Compound & Symmetry & Case & Functional & Result & experiment \\
\hline
NbSe$_{5}$Ta & Cm, #8 & - & mBJ & effective mass of electrons 1.01 mₑ & - \\
NbW$_{2}$ & I4/mmm, #139 & +1.6% isotropic strain within the (001) plane & PET-MAD-S 1.6 (machine-learned potential) & E$_{strained}$ − E$_{unstrained}$ 8.648 meV per atom; average in-plane normal stress (+ tensile, − compressive) 5.142 GPa & - \\
cubic HfO$_{3}$Pb & Pm$\bar{3}$m, #221 & Pm-3m starting model & GGA-PBEsol & lowest zone-center optical phonon frequency (negative if imaginary) -111.8 cm⁻¹; direction-averaged optical dielectric constant 6.706; static refractive index n(0) averaged over directions 2.590; linear birefringence (e-ray index minus o-ray index) 0.000 & - \\
C$_{3}$NTi$_{4}$ & Pm$\bar{3}$m, #221 & +3% [001] uniaxial strain, lateral dimensions fixed & GGA-PBE & density of states within about 0.2 eV of the Fermi energy 0.226 states/eV per atom & - \\
CuAu-type IrNb & - & - & LDA & calculated band gap E$_{g}$ 0.00 eV & IrNb (phase not stated): band gap = 0 eV (a metal, no gap) \\
Fe$_{12}$P$_{7}$Zr$_{2}$ & P$\bar{6}$, #174 & - & GGA-PBE & ΔE$_{f}$ -0.76 eV per atom & - \\
ordered W$_{0.5}$Mo$_{0.5}$STe & Pm, #6 & -0.8% [010] uniaxial strain & PBE+D3(BJ) & d$_{max}$ from W to its first coordination shell 2.938 Å; average Poisson strain 0.300 % & - \\
Bi$_{2}$NbO$_{6}$ & Pbca, #61 & - & r²SCAN & atomic volume 13.7 A^3/atom & volume = 13.63 Å³/atom (295 K, diffraction) \\
ordered In$_{0.5}$Ga$_{0.5}$S$_{0.5}$Se$_{0.5}$ & - & 2D slab, -1% in-plane biaxial strain & PBE0@PBE & calculated lowest direct bandgap 3.459 eV & - \\
In3GaP4 & Pmm2 & -1.5% biaxial strain in the (001) plane & PET-MAD-S 1.6 (machine-learned potential) & atomic volume 23.9 A^3/atom & - \\
K4CuNiF8 & P4/mmm & - & PBE+U & lattice constant a 4.107 Å; length of lattice vector c 13.14 Å & - \\
Sc$_2$In$_2$AlGaN$_6$ & Pm & (010)-plane biaxial strain: -1% & GGA-PBE & E$_{strained}$ − E$_{unstrained}$ 3.063 meV per atom; average in-plane normal stress (+ tensile, − compressive) -4.247 GPa & - \\
I$_{4}$PbZn & P3m1, #156 & -1.2% isotropic strain within the (0001) plane & HSE06@PBE & calculated band gap E$_{g}$ 1.94 eV & - \\
ordered Ti$_{0.5}$Zr$_{0.5}$Si & Pmc2$_{1}$, #26 & - & MACE-MPA-0 (machine-learned potential) & lowest zone-center optical phonon frequency (negative if imaginary) 126.2 cm⁻¹ & - \\
MgS$_{4}$Sc$_{2}$ thiospinel & - & -3% isotropic strain within the (001) plane & GGA-PBEsol & volumetric mass density 2.781 g cm⁻³; mean NN distance 2.454 Å; min. Mg–1NN distance 2.420 Å; d$_{max}$ from Mg to its first coordination shell 2.420 Å; out-of-plane strain ε$_{⊥}$ for the (001) orientation 3.821 % & - \\
Se$_{4}$TaV & P$\bar{6}$m2, #187 & alternating spin-up and spin-down (0001) planes & PBE+D3(BJ) & atomic volume 20.4 A^3/atom & - \\
IrPtO4 & Pmmm & -0.5% biaxial strain in the (001) plane & GGA-PBE & lattice constant a 3.197 Å; b lattice parameter 6.407 Å; length of lattice vector c 6.475 Å; volumetric mass density 11.30 g cm⁻³; mean NN distance 1.987 Å; min. Pt–1NN distance 1.991 Å & - \\
tetragonal RuTa & - & -1% isotropic strain within the (110) plane & GGA-PBEsol & atomic volume 15.3 A^3/atom & unstrained RuTa (P4/mmm): volume = 15.79 Å³/atom (diffraction) \\
AlFe$_{3}$Ni$_{3}$Sb & Amm2, #38 & -0.75% isotropic strain within the (001) plane & GGA-PBE & density of states within about 0.2 eV of the Fermi energy 0.758 states/eV per atom; DOS spin polarization near E$_{F}$ -26.30 %; maximum site-projected spin moment 2.015 Bohr magnetons & - \\
C$_{4}$NbTa$_{2}$Ti & P2/m, #10 & - & GGA-PBE & lattice constant a 5.445 Å; b lattice parameter 3.146 Å; length of lattice vector c 5.452 Å; volumetric mass density 10.39 g cm⁻³; mean NN distance 2.218 Å; angle between the a and c axes of the conventional cell 109.5 deg & - \\
WMo3S8 & Pmm2 & +1.5% biaxial strain in the (010) plane & r²SCAN+D3(BJ) & m$_{h}$* (harmonic average over directions) 0.655 mₑ; E$_{strained}$ − E$_{unstrained}$ 6.973 meV per atom; average in-plane normal stress (+ tensile, − compressive) 4.237 GPa & - \\
NbN & Fm-3m & at 2.5 GPa & rev-vdW-DF2 & mean magnitude of the group velocity on the Fermi surface 8.621 10⁵ m/s & - \\
In3Ga2As2Sb3 & Cm & -1.5% uniaxial strain along [100] & SevenNet-l3i5 (machine-learned potential) & atomic volume 30.8 A^3/atom & - \\
Co2Ni3Si10 & R-3m & +1% uniaxial strain along [0001] & GGA-PBEsol & density of states within about 0.4 eV of the Fermi energy 0.190 states/eV per atom; E$_{strained}$ − E$_{unstrained}$ 1.006 meV per atom; uniaxial stress σ (positive in tension) 2.550 GPa & - \\
AuCuSb & P4/nmm, #129 & - & LDA & atomic volume 19.3 A^3/atom & - \\
SnO2 & P3221 & - & HSE06@PBE & calculated lowest direct bandgap 3.392 eV & SnO2 (P42/mnm): band gap = 3.7 eV (n-type) \\
CsF & - & 2D slab & r²SCAN & mean NN distance 2.903 Å; thickness t measured between outermost atomic centres 3.101 Å; lattice constant a 4.167 Å; average distance from the Cs site to its 5 nearest neighbors 2.943 Å & - \\
BCErMn & P4$_{1}$, #76 & - & GGA-PBE & ΔE$_{f}$ -0.22 eV per atom & - \\
ordered PbZr$_{0.5}$Ti$_{0.5}$O$_{3}$ & P4/mmm, #123 & P = 2.5 GPa & LAK & atomic volume 13.6 A^3/atom & - \\
AgOsS$_{3}$ & R3c, #161 & - & WC & density of states within about 0.2 eV of the Fermi energy 0.667 states/eV per atom & - \\
LaVO3 & R-3c & - & GGA-PBEsol & density of states within about 0.2 eV of the Fermi energy 0.564 states/eV per atom; DOS spin polarization near E$_{F}$ 94.22 %; maximum site-projected spin moment 1.713 Bohr magnetons & LaVO3 (phase not stated): ordered moment = 1.3 μB (for V, C-type antiferromagnetic phase, approximate) \\
ordered Ga$_{0.25}$Al$_{0.75}$N & P3m1, #156 & -0.8% [0001] uniaxial strain & GW (G0W0@PBE) & calculated band gap E$_{g}$ 5.11 eV & Ga0.25Al0.75N (alloy, wurtzite, P63mc): band gap = 5.25 eV (film, 300 K, deep-UV photoluminescence) \\